Computed values

Compound & Space group & System & Method & Remark & Result & measured \\
\hline
Ni2Se3O8 & C2/c & - & PBE+U & - & formation energy -1.27 eV/atom & - \\
tetragonal CuAl & P4/mmm, #123 & - & LDA & - & volume 12.6 Å³/atom & CuAl (C2/m): volume = 14.03 Å³/atom (diffraction) \\
trigonal Cd$_2$SSe & P3m1, #156 & -1.5% isotropic strain within the (0001) plane & MACE-MPA-0 (machine-learned potential) & without LO-TO splitting & highest zone-center phonon 245 cm-1 & - \\
cubic NaBr & F$\bar{4}$3m, #216 & - & GW (G₀W₀@PBE) & - & computed smallest direct gap 7.081 eV & NaBr (Fm-3m): band gap = 7.4 eV \\